{"compound": "CdO", "system": "(110) film, about 14 Å thick, with Mg for the outermost Cd", "method": "DFT (PBE)", "calculated direct band gap [eV]": 0.466}
{"compound": "β-trisilicon tetranitride(0001)", "system": "7.3 Å film", "measured": "bulk Si3N4 (c (cubic), Fd-3m): band gap 4.8 eV", "method": "PBE+D3(BJ)", "calculated direct band gap [eV]": 2.042}
{"compound": "Cd4SeTe3", "space_group": "Cm", "system": "(010) surface, 6.9 Å film", "method": "HSE06@PBE", "calculated direct band gap [eV]": 2.322}
{"compound": "Li2GeO3", "space_group": "Cmc21", "system": "(110) surface, 9.5 Å film", "measured": "bulk Li2GeO3 (Cmc21): optical gap 6.0 eV", "method": "RPBE", "calculated direct band gap [eV]": 3.558}
{"compound": "ZnTe", "space_group": "F-43m", "system": "(110) surface, 8.7 Å film", "measured": "bulk ZnTe (zinc blende, F-43m): band gap 2.25 eV", "method": "HSE06@PBE", "calculated direct band gap [eV]": 2.530}
{"compound": "diaspore (HAlO2)", "space_group": "Pnma", "system": "(010) surface, 7.1 Å film", "method": "PBE0@PBE", "calculated direct band gap [eV]": 6.450}
{"compound": "γ-gallium monoselenide", "space_group": "R3m", "system": "two-dimensional structure, 3 layers", "measured": "GaSe (R3m): band gap 2.3 eV (film, doped, 3 layers, 77 K, Scanning tunnelling spectroscopy)", "method": "DFT-LDA", "calculated direct band gap [eV]": 1.067}
{"compound": "Ga5PAs2Sb2(100)", "space_group": "Imm2", "system": "6.3 Å film", "method": "BLYP", "calculated direct band gap [eV]": 0.657}
{"compound": "BaSnF4", "space_group": "P4/nmm", "system": "sheet, 2 layers", "method": "HSE06 hybrid DFT", "calculated direct band gap [eV]": 4.385}
{"compound": "InScO3(001)", "space_group": "C2/m", "system": "6.6 Å film", "method": "optB88-vdW", "calculated direct band gap [eV]": 2.903}
{"compound": "rock-salt lead monotelluride(001)", "system": "13.1 Å film", "measured": "bulk PbTe (rocksalt, Fm-3m): smallest direct gap 0.32 eV (300 K, direct)", "method": "DFT (PBE)", "calculated direct band gap [eV]": 1.113}
{"compound": "InS", "space_group": "P63/mmc", "system": "sheet, 1 layer", "measured": "bulk InS (β, orthorhombic): smallest direct gap 2.58 eV", "method": "HSE06@PBE", "calculated direct band gap [eV]": 2.753}
{"compound": "PbSn2O3", "space_group": "Pmmn", "system": "two-dimensional structure, 2 layers", "method": "DFT-LDA", "calculated direct band gap [eV]": 2.174}
{"compound": "Hf3ZrSe8", "space_group": "P2/m", "system": "two-dimensional structure, 1 layer", "method": "HSE06 hybrid DFT", "calculated direct band gap [eV]": 1.165}
{"compound": "chalcopyrite copper aluminium disulphide(110)", "system": "9.4 Å film", "measured": "bulk CuAlS2 (chalcopyrite, I-42d): band gap 3.5 eV (direct)", "method": "HSE06 hybrid DFT", "calculated direct band gap [eV]": 2.865}
{"compound": "2H-MoTe2", "space_group": "P63/mmc", "system": "sheet, 1 layer", "measured": "bulk MoTe2 (P63/mmc): smallest direct gap 1.06 eV (spectroscopic ellipsometry)", "method": "vdW-DF-cx", "calculated direct band gap [eV]": 1.095}